Calculations on orthorhombic SrZrO3 (strontium zirconate) (Pmc21) with BLYP yield a ΔE_f of -3.56 eV/atom. In experiments on SrZrO3 (orthorhombic perovskite, Pnma), the formation enthalpy is -1768 kJ/mol (powder, 298.15 K, emf third-law analysis combined with binary oxide data). With PBEsol+DMFT, we obtain for trigonal CN4VW4 (P3m1) a highest long-lived on-site d-electron moment in the paramagnetic (PM) phase of 0.125 Bohr magnetons and a largest instantaneous d-shell moment m_inst of 1.714 Bohr magnetons. Calculations on monoclinic Ge5Si2Sn5 (Pm) with r2SCAN+SOC yield a DOS within ~0.4 eV of E_F of 0.045 states/eV per atom. With hybrid DFT (HSE06), we obtain for a Li dopant on a Mg site (LiMg) in orthorhombic Hf2In3Mg (Cmmm) (1 in 6) a substitution energy E_sub of -0.17 eV. Calculations on cubic B3GaN4 (P-43m) with MACE-MPA-0+D3(BJ) (machine-learned potential) yield an incompressibility of 309 GPa. With HISS, we obtain for Be substituting for Pd (site 2 of 2) in D022 TaPd3 (I4/mmm) (1 in 27) a DOS within ~0.4 eV of E_F of 0.260 states/eV per atom. Calculations on the (110) surface of Ta5VMo4 (P4/mmm) (6.8 Å film) with WC yield a DOS within ~0.2 eV of E_F of 1.136 states/eV per atom. Calculations on monoclinic Mo2S5SeTa (Cm) with r2SCAN+D3(BJ) yield a ρ of 6.052 g/cm^3, a mean nearest-neighbour distance of 2.424 Å, an a of 16.93 Å, a b-axis length of 3.257 Å, a lattice constant c of 6.373 Å and a conventional unit cell angle β of 107.0 deg. Calculations on a Zr dopant on a Hf site (ZrHf) (10-fold site) in monoclinic Ga2Hf2Pt (C2/m) (1 in 12) with DFT-PBEsol yield a substitution energy E_sub of -0.20 eV. With mBEEF, we obtain for monoclinic CrTa5 (C2/m) a DOS within ~0.2 eV of E_F of 1.222 states/eV per atom. With DFT-PBEsol, we obtain for the rhombohedral CoNi2Pt2(11-20) surface (R3m) (6.6 Å film) a calculated VBM–CBM gap of 0.00 eV. Calculations on Cl substituting for O in Ca3BSbO3 (P63/mmc) (1 in 18) with DFT (r2SCAN) yield an a of 5.182 Å, a lattice constant c of 12.78 Å, a d_avg (doped site to nearest atom) of 1.858 Å and a per-atom volume change ΔV/V_0 of 2.183 %. Calculations on a neutral Ba vacancy (site 2 of 2) in BaBr2 (P31m) (27-atom cell, Br-rich) with DFT (r2SCAN) yield a ΔE_f of 1.44 eV. With r2SCAN+SOC, we obtain for the orthorhombic PdSn(110) surface (Pnma) (8.3 Å film) an electron work function of 4.39 eV. Calculations on the (100) surface plane of orthorhombic AgSbS2 (silver antimony sulfide) (Pnma) (9.3 Å film) with DFT-PBEsol yield an electron affinity of 4.72 eV. With DFT-PBEsol, we obtain for Pt substituting for Cu (next to 2 Cu) in La3NiCu3 (P-1) (1 in 12) a DOS within ~0.4 eV of E_F of 0.761 states/eV per atom. Calculations on SrIn2N2 (P63/mmc) with r2SCAN+D3(BJ)+SOC yield a directionally averaged hole effective mass (harmonic mean) of 0.224 m0. Calculations on rhombohedral BaCa6 (R-3) with DFT (r2SCAN) yield a DOS within ~0.2 eV of E_F of 1.356 states/eV per atom. Calculations on neutral antisite In on the Ir sublattice (InIr) in tetragonal CIn2Ir2Ni4 (P4/mmm) (36-atom cell, from the pure elements) with DFT (r2SCAN) yield a ΔE_f of 1.48 eV. With PET-MAD-S 1.6 (machine-learned potential), we obtain for orthorhombic AuBaGa2 (Cmcm) a Voigt–Reuss–Hill shear modulus of 21.17 GPa, a VRH-averaged elastic modulus E of 56.11 GPa, a VRH Poisson's ratio of 0.325, a speed of sound (longitudinal, polycrystalline) of 3.215 km s⁻¹, a transverse acoustic velocity v_T in polycrystalline form of 1.636 km s⁻¹ and a Debye temperature from elastic wave velocities of 187.0 K. With hybrid DFT (HSE06), we obtain for a neutral H interstitial (H_i) in tetragonal Nb8Pd (I4/mmm) (27-atom cell) a DOS within ~0.4 eV of E_F of 0.664 states/eV per atom. Calculations on the tetragonal TiV(001) surface (P4/nmm) (12.9 Å film) with DFT-PBEsol yield an electron work function of 3.55 eV. Calculations on a neutral Cl interstitial in Ca2NiTe4O10Cl2 (P-1) (38-atom cell) with DFT (r2SCAN) yield a total magnetic moment per cell of 3 Bohr magnetons and a maximum site-projected spin moment of 1.602 Bohr magnetons. With hybrid DFT (HSE06), we obtain for tetragonal I5In4Rb (I4/m) an a of 11.26 Å, a lattice constant c of 7.125 Å, a ρ of 4.335 g/cm^3, a mean nearest-neighbour distance of 3.490 Å and a shortest nearest-neighbor distance of 3.472 Å. With GLLB-SC, we obtain for orthorhombic CaSSe3Sr (Aem2) a directionally averaged hole effective mass (harmonic mean) of 0.519 m0. With DFT (r2SCAN), we obtain for a Te dopant on a S site (TeS) in triclinic ordered PbS0.25Se0.75 (P-1) (1 in 4) an a of 4.357 Å, a b-axis length of 7.549 Å, a lattice constant c of 7.548 Å, an average distance from the dopant site to its 6 nearest neighbors of 3.183 Å and a per-atom volume change ΔV/V_0 of 1.784 %. Calculations on a sheet of HfTaS2Se2 with DFT (r2SCAN) yield an a of 3.557 Å, a b-axis length of 6.201 Å and a distance between the outermost atomic planes of 3.088 Å. Calculations on a Sb dopant on a Pb site (SbPb) in monoclinic Br4MgPb (P2/m) (1 in 4) with HSE06+D3(BJ) (remark: doubtful: it includes the strain energy of another functional's geometry) yield a substitution energy E_sub of 2.45 eV. With DFT-PBEsol, we obtain for the (001) surface of PtS2 (Fd-3m) (5.0 Å film) an E_surf of 0.81 J/m². With HISS, we obtain for the monoclinic MgSeTe3Zn3(010) surface (Cm) (6.4 Å film) an electron affinity of 3.04 eV. With DFT (r2SCAN), we obtain for the tetragonal Ru2W(001) surface (I41/amd) (17.6 Å film) an electron work function of 4.95 eV. With DFT (r2SCAN), we obtain for a neutral Mn vacancy (VMn) (4-fold site) in monoclinic Mn4O8Sn (C2/m) (26-atom cell) (remark: not the ground state) a mean radial displacement of the defect's first coordination shell (positive outward) of 0.113 Å and a maximum host-atom displacement of 0.638 Å.